| compound | symmetry | theory | result | observed |
|---|---|---|---|---|
| CuZrIO₆ | P312 | HSE06+D3 | computed least direct gap 1.47 eV; density 5.24 g/cm³; energy above competing phases 342 meV/atom | - |
| fluorite UO₂ | - | r²SCAN+U | computed least direct gap 1.26 eV | band gap 2.0 eV (fluorite) |